Simulation summary

TM gives BaAg2As2 (I4/mmm) (at 4 gigapascals) a volume of 22 Å³/atom. As measured, BaAg2As2 (I4/mmm) at ambient pressure has a volume of 23.02 Å³/atom (295 K, diffraction).